Computed values

crystal	space group	case	method	remark	result	measured
SiC	Cmmm	-	TPSS	doubtful: it includes the strain energy of another functional's geometry	E_f 0.21 eV atom⁻¹	SiC (phase not stated): formation enthalpy -15 kcal/mol (298 K)
sphalerite (SZn)	-	-1.5% uniaxial strain along [111]	Stillinger-Weber (force field)	-	V/N 19.7 A^3/atom	unstrained SZn (F-43m): volume 19.09 Å³/atom (diffraction)
CdO4Sr3	Pm-3m	-	DFT-LDA	doubtful: it includes the strain energy of another functional's geometry	mixing energy relative to CdO and SrO in the Fm-3m structure 29.12 meV/atom	-
TiNbC2	P4/nmm	2 + 2 superlattice	WC	-	average DOS within approximately ±0.4 eV of the Fermi level 0.298 states/eV per atom	-
cubic Rb2Se	-	+2.4% biaxial strain in the (001) plane, other dimensions held	HSE06@PBE	-	calculated bandgap energy 2.54 eV	-
MoRuTaW	F-43m	-	DFT (r2SCAN)	-	calculated bandgap energy 0.00 eV	-
As2B2GaSb	I-4m2	-	DFT-LDA	-	min. optical phonon freq. at Γ (imag. as negative) 86.54 cm^-1	-
delafossite CuInO2	-	-	WC	doubtful	hole effective mass mh* harmonically averaged over directions 2.574 m₀	-
TiMo	Pm-3m	-	PET-OMAD-S (machine-learned potential)	-	polycrystalline longitudinal sound velocity 4.856 km/s; polycrystalline transverse sound velocity 1.497 km/s; elastic-constant Debye temperature TD 204.6 K	-
CdSe	P6_3/mmc	-	DFT (PBEsol)	-	V/N 22.7 A^3/atom	CdSe (P63mc): volume 28.05 Å³/atom (diffraction)
TaMo	Pm-3m	-	DFT (PBE)	-	average DOS within approximately ±0.2 eV of the Fermi level 0.632 states/eV per atom; mean Fermi velocity ⟨vF⟩ 7.493 10⁵ m/s; G_VRH 78.98 GPa; Young's modulus (Voigt–Reuss–Hill average) 212.6 GPa; elastic stiffness coefficient c11 380.1 GPa; elastic stiffness coefficient c12 155.4 GPa	-
LiLu	Pm-3m	-	DFT (PBEsol)	-	room-temperature resistivity 29.1 μΩ cm	-
Sr4S3O	Pm-3m	-	DFT (PBEsol)	-	V/N 24.7 A^3/atom	-
AlMoNbTi	F-43m	on the lattice of TiNbMoRu	DFT (PBEsol)	-	directionally averaged resistivity–mean free path product 69.21 10⁻¹⁶ Ω m²; VRH Poisson's ratio 0.376; polycrystalline longitudinal sound velocity 6.342 km/s; polycrystalline transverse sound velocity 2.826 km/s; elastic-constant Debye temperature TD 383.0 K	-
AgIr	P-6m2	-	DFT (PBEsol)	-	average DOS within approximately ±0.2 eV of the Fermi level 1.153 states/eV per atom; mean Fermi velocity ⟨vF⟩ 3.260 10⁵ m/s; Drude ħω_p (rms average over x, y and z) 6.112 eV; Drude plasma frequency for light polarized in the basal plane 7.143 eV; Drude ħω_p (c-axis component) 3.169 eV; directionally averaged resistivity–mean free path product 7.491 10⁻¹⁶ Ω m²	-
HfZr2C3	P-3m1	on the lattice of HfTa2C3	DFT (PBEsol)	-	mean NN distance 2.242 Å; average nearest-neighbor distance at the 6-coordinate Zr site 2.252 Å	-
Li2N2Si	I4/mmm	-	GW (G0W0 from PBE)	-	calculated minimum direct energy gap 3.195 eV	-
hexagonal B2Hf	-	-	DFT (r2SCAN)	-	average DOS within approximately ±0.2 eV of the Fermi level 0.097 states/eV per atom; G_VRH 253.1 GPa; Young's modulus (Voigt–Reuss–Hill average) 571.6 GPa; elastic stiffness coefficient c11 621.2 GPa; elastic stiffness coefficient c12 65.99 GPa; elastic stiffness coefficient c13 121.9 GPa	shear modulus 228 GPa, Young's modulus 480 GPa (hexagonal)
wurtzite MgSe	-	-2% biaxial strain in the (0001) plane	PET-OMat-S+D3(BJ) (machine-learned potential)	-	strain energy Es 5.043 meV/atom; ⟨σ∥⟩ (tension positive) -1.585 GPa	-
LiNbO2	P63/mmc	at 4 GPa	DFT (PBEsol)	-	V/N 9.2 A^3/atom	LiNbO2 (P63/mmc) at ambient pressure: volume 9.66 Å³/atom (diffraction)
HfPtRuSi2	I-4m2	-	DFT (r2SCAN)	-	E_f -0.83 eV atom⁻¹	-
BaSrCl4	P4/mmm	-	r2SCAN+D3(BJ)	-	electron effective mass m* 0.72 m₀	-
GeMoSiW	P3m1	-	DFT (PBEsol)	-	elastic-constant Debye temperature TD 436.8 K	-
wurtzite OZn	-	-0.8% biaxial strain in the (0001) plane	DFT (PBE)	-	electron effective mass m* 0.15 m₀	unstrained OZn (P63mc): electron mass 0.23 m_e (single crystal, bare mass, nearly isotropic, cyclotron resonance)